DFT results

| Compound | Symmetry | Case | Functional | Remark | Workfunction [eV] | measured |
|---|---|---|---|---|---|---|
| TiN(111), with a full layer of O in the places of the next N | - | - | r²SCAN on r²SCAN+rVV10 geometries | an idealized termination | 5.60 | - |
| CuAl | C2/m | (100) surface, outer planes as cut: AlCu/Cu/Al/Al at depths of 0.0/1.1/1.2/1.5 Å, axes: 12.1 × 4.1 × 6.9 Å | r²SCAN+rVV10//rev-vdW-DF2 | not checked against measurements | 4.40 | - |
| Ru-Al compound RuAl | Pm-3m | (2 2 -1) free surface, off-axis (110), non-reconstructed, step termination of lowest PBEsol energy at midpoint μ, min. coordination 7 at Al, aluminum surplus of 0.5 atoms/period after accounting for bulk and terraces | RPBE on rescaled PBEsol geometries | not checked against measurements | 4.47 | - |
| HfSi | Pnma | (111) surface, outer planes as cut: Hf/Si/Si/Hf at depths of 0.0/0.7/1.0/1.7 Å, axes: 6.9 × 3.8 × 5.2 Å | r²SCAN+rVV10//rev-vdW-DF2 | not checked against measurements | 3.44 | - |
| Sb/Rh(111) surface alloy with 0.25 ML Sb in the top layer | - | - | r²SCAN+rVV10 | the slab's magnetism may be an artefact; the added element's arrangement is assumed | 4.84 | - |
| Mo3Al | Pm-3n | (111) surface, outer planes as cut: Al/Mo3/Al/Mo3 at depths of 0.0/0.7/1.4/2.1 Å | RPBE//rev-vdW-DF2 | not checked against measurements | 4.08 | - |
| Ni-Al compound NiAl | Pm-3m | (110) surface, without surface reconstruction | RPBE on rescaled PBEsol geometries | not checked against measurements | 4.63 | work function = 4.81 eV (CsCl structure (B2), (110) face, photoemission low-energy cutoff) |
| platinum silicide PtSi | Pnma | (110) surface, outer planes as cut: Si/Pt/Pt/Si at depths of 0.0/0.5/0.6/1.1 Å, axes: 5.7 × 3.6 × 6.0 Å | optB88-vdW//rev-vdW-DF2 | not checked against measurements | 5.08 | PtSi (Pnma): work function = 5.4 eV (300 K) |
| nickel silicide NiSi | Pnma | (001) surface, outer planes as cut: Si/Si/Ni/Ni at depths of 0.0/0.9/1.5/2.2 Å, axes: 5.2 × 3.4 × 5.6 Å | optB88-vdW//rev-vdW-DF2 | not checked against measurements | 4.97 | NiSi (Pnma): work function = 4.82 eV |
| nickel silicide NiSi$_{2}$ | Fm-3m | (331) surface, outer planes as cut: Si/Ni/Si/Si at depths of 0.0/0.3/0.6/1.2 Å | r²SCAN+rVV10//rev-vdW-DF2 | not checked against measurements | 4.87 | NiSi2 (Fm-3m): work function = 5.03 eV |
| tantalum silicide TaSi$_{2}$ | P6$_{4}$22 | (10-11) surface, outer planes as cut: Si/TaSi/Ta/TaSi at depths of 0.0/0.5/1.1/1.7 Å | RPBE//rev-vdW-DF2 | not checked against measurements | 4.42 | TaSi2 (P6222): work function = 4.71 eV (298 K) |
| rhodium silicide Rh$_{2}$Si | Pnma | (100) surface, outer planes as cut: Si/Si/Rh/Rh at depths of 0.0/0.3/0.7/1.4 Å, axes: 5.5 × 3.9 × 7.4 Å | optB88-vdW//rev-vdW-DF2 | not checked against measurements | 4.88 | - |
| W-Al compound WAl$_{5}$ | P6$_{3}$22 | (10-12) surface, outer planes as cut: Al2/Al2/Al2/AlW at depths of 0.0/0.5/1.0/1.5 Å | RPBE//rev-vdW-DF2 | not checked against measurements | 4.43 | - |
| two layers of pseudomorphic Zn on Cu(111) | - | - | GGA-PBEsol | the added element's arrangement is assumed | 4.41 | - |
| Ni2Si | Pnma | (100) surface, outer planes as cut: Si/Si/Ni/Ni at depths of 0.0/0.4/0.6/1.2 Å, axes: 5.0 × 3.7 × 7.0 Å | optB88-vdW//rev-vdW-DF2 | not checked against measurements | 4.91 | Ni2Si (Pnma): work function = 4.94 eV |
| cobalt silicide CoSi$_{2}$ | Fm-3m | (311) surface, outer planes as cut: Si/Si/Co/Si at depths of 0.0/0.8/1.2/1.6 Å | optB88-vdW//rev-vdW-DF2 | not checked against measurements | 4.89 | CoSi2 (Fm-3m): work function = 4.77 eV (photoemission in ultrahigh vacuum) |
| titanium silicide TiSi | Pnma | (210) surface, outer planes as cut: Si2/Ti2/Ti2/Si2 at depths of 0.0/0.1/0.6/0.8 Å, axes: 6.5 × 3.6 × 5.0 Å | optB88-vdW//rev-vdW-DF2 | not checked against measurements | 4.60 | - |
| Mo5Si3 | I4/mcm | (101) surface, outer planes as cut: Si/Mo/MoSi/Mo at depths of 0.0/0.3/0.4/0.5 Å, axes: 9.7 × 9.7 × 4.9 Å | RPBE//rev-vdW-DF2 | not checked against measurements | 4.28 | - |
| W(110) with Ir in a quarter of its top layer | - | - | GGA-PBEsol | the added element's arrangement is assumed | 4.87 | - |
| (132)-oriented Ir surface | Fm-3m | unreconstructed (111) vicinal | LDA on rescaled PBEsol geometries | not checked against measurements | 5.41 | Ir (fcc, Fm-3m): work function = 5.3 eV (polycrystal) |
| Ru(0001) under 1.5% of biaxial compression | - | - | RPBE | - | 4.91 | - |
| molybdenum silicide MoSi$_{2}$ | - | (4 3 -1) free surface, C11b structure, unreconstructed, vicinal to (110), second lowest-energy edge termination in PBEsol at midway chemical potentials, whose least coordinated atom is Si with 5 neighbours, with 1 more Si atom per period than the crystal and its terraces would have | LDA on rescaled PBEsol geometries | not checked against measurements | 4.74 | - |
| zirconium silicide ZrSi$_{2}$ | Cmcm | (021) surface, outer planes as cut: Si/Zr/Zr/Si at depths of 0.0/0.7/0.9/1.6 Å, axes: 3.7 × 14.8 × 3.7 Å | rev-vdW-DF2 | not checked against measurements | 4.11 | ZrSi2 (Cmcm): work function = 3.9 eV (approximate mid-value of reported values) |
| niobium silicide NbSi$_{2}$ | P6$_{4}$22 | (11-20) surface, outer planes as cut: Si2/Nb2Si2/NbSi2/Si2 at depths of 0.0/0.1/1.3/2.4 Å | rev-vdW-DF2 | not checked against measurements | 4.37 | NbSi2 (P6222): work function = 4.18 eV (298 K) |